Simulation summary

Ge10Si5C (Pm, no. 6) by OFR2 -> density of states within about 0.4 eV of the Fermi level 0.083 states/eV per atom
chromium diarsenide (C2/m, no. 12), (1 1 0) face, film thickness 8.8 Å by DFT (LDA) (remark: doubtful) -> density of states within about 0.2 eV of the Fermi level 0.910 states/eV per atom
LaCuS2 (Pnma, no. 62), (1 0 0) face, film thickness 21.5 Å by DFT-PBEsol -> calculated band gap 1.56 eV
SrPSe3 (P21/c, no. 14) by MACE-MPA-0 (machine-learned potential) -> volume 28.0 Å³ per atom [experimental value: volume 26.68 Å³/atom (diffraction)]
CePtSi (I41md, no. 109), (1 0 0) face, film thickness 6.1 Å by DFT-PBEsol -> work function 3.69 eV
LiH3Si2O6 (Fdd2, no. 43) by MACE-MPA-0 (machine-learned potential) -> bulk modulus 31 GPa
LaRuAsO (P4/nmm, no. 129), (1 0 0) face, film thickness 8.2 Å by DFT-PBEsol -> density of states within about 0.2 eV of the Fermi level 0.481 states/eV per atom
Na2PtTe2 (Cmc21, no. 36) by mBEEF -> calculated widest gap near the Fermi level 1.006 eV, calculated gap between filled and empty levels 1.006 eV
CuGa2AsS2 (I-4m2, no. 119), substitutional indium impurity at the gallium site, 1/10 substitution by DFT-r2SCAN -> reflectance at 589 nm 26.74 %, refractive index at 589 nm 3.075, extinction coefficient at 589 nm 0.429, refractive index at 193 nm 2.253, extinction coefficient at 193 nm 2.571
V6AlFeN2 (Amm2, no. 38) by DFT-r2SCAN -> density of states within about 0.4 eV of the Fermi level 0.815 states/eV per atom, shear modulus (Hill average) 84.03 GPa, Young's modulus (Hill average) 224.3 GPa, highest zone-centre vibration of the computed cell 631.1 cm⁻¹, energy of mixing from V3FeN and V3AlN in the Cmcm structure 10.49 meV/atom, Poisson's ratio (Hill average) 0.334
CuGaAl (P4/nmm, no. 129), neutral copper-on-aluminum antisite defect, 24-site supercell, all Δμ = 0 relative to the elemental phases by r2SCAN+SOC (remark: doubtful) -> defect formation energy 0.86 eV
Sc3PdAg2 (P4/mmm) by DFT-HSE06 -> density of states within about 0.4 eV of the Fermi level 0.589 states/eV per atom
ScCo2NiC (P4/mmm, no. 123), neutral cobalt-on-nickel antisite defect, 30-site supercell, all Δμ = 0 relative to the elemental phases by DFT-PBEsol -> defect formation energy -0.12 eV
Co3GaAl3 (R-3m, no. 166), neutral aluminum-on-gallium antisite defect, 28-site supercell, all Δμ = 0 relative to the elemental phases by DFT (LDA) (remark: doubtful: it includes the strain energy of another functional's geometry) -> defect formation energy -0.36 eV
calcium metaniobate (C2/m, no. 12), neutral vacant calcium site, 36-site supercell by DFT-PBEsol -> net spin moment of the cell 2 μB, largest spin moment on one atom 0.213 μB
Ni7GaAs2 (I4/mmm, no. 139), (1 0 0) face, film thickness 7.2 Å by BEEF-vdW (remark: doubtful: the cells may differ in a second way, such as a distortion that only some of them made, so their differences needn't come from the stated change) -> work function 4.83 eV